Computed values

r2SCAN predicts that Ca2Al3Si in R-3m, #166 has a V/N of 20 Å³ per atom.

r2SCAN predicts that Ba3Ag2Ge2Te in R-3m has a V/N of 32 Å³ per atom.

r2SCAN gives CuWO2(AsO4) in Pnma, #62 a V/N of 14 Å³ per atom.

r2SCAN predicts that CdSe2O5 in C2/c, #15 has a V/N of 15 Å³ per atom. When CdSe2O5 (C2/c) is measured, the volume is 14.89 Å³/atom (298 K, diffraction).

r2SCAN+rVV10 predicts that Ba3PbCl8 in I4/mmm, #139 has a V/N of 31 Å³ per atom.

r2SCAN predicts that Ba4Pt3Si in Amm2 has a V/N of 31 Å³ per atom.

r2SCAN predicts that LiTi2In3 in P4/mmm, #123 has a V/N of 19 Å³ per atom.

r2SCAN predicts that Sr3Pd3CdAs4 in Pmmm, #47 has a V/N of 22 Å³ per atom.

r2SCAN+rVV10 predicts that K2BaSnTe4 in I-42m, #121 has a V/N of 37 Å³ per atom.

r2SCAN+rVV10 predicts that PbIn2Zr2S4 in P-3m1, #164 has a V/N of 25 Å³ per atom.

r2SCAN predicts that WRe2Se4 in P-1 has a V/N of 22 Å³ per atom.

r2SCAN+rVV10 predicts that PtP2I2 in P21/c, #14 has a V/N of 28 Å³ per atom.

HSE06 predicts that Ca5Sb3H in P63/mcm (no spin) has a V/N of 27 Å³ per atom.

HSE06 gives Th3P4 in I-43d, #220 a V/N of 23 Å³ per atom. As measured, it has a volume of 22.85 Å³/atom (diffraction).

PBEsol gives Na2SnCl6 in R3, #146 a V/N of 27 Å³ per atom.

r2SCAN+rVV10 predicts that Cs2LiLaI6 in P21/c, #14 has a V/N of 44 Å³ per atom.